HSE06 run on MgAg3Ga3 (space group #148) finished: calculated band gap = 0.00 eV
HSE06 run on YbPb3 (space group Pm-3m), (111) surface, 8.3 Å film finished: calculated band gap = 0.00 eV; vs expt.: bulk YbPb3 (L1_2, Pm-3m): band gap = 0 eV (a metal, no gap)
HISS run on Nb3W2Mo2 (space group #69) finished: calculated band gap = 0.00 eV
HSE06 run on HfIrGe (space group #186), (11-20) surface, d_slab = 10.6 Å finished: calculated band gap = 0.00 eV; vs expt.: bulk HfIrGe (Pnma): band gap = 0 eV (a metal, no gap)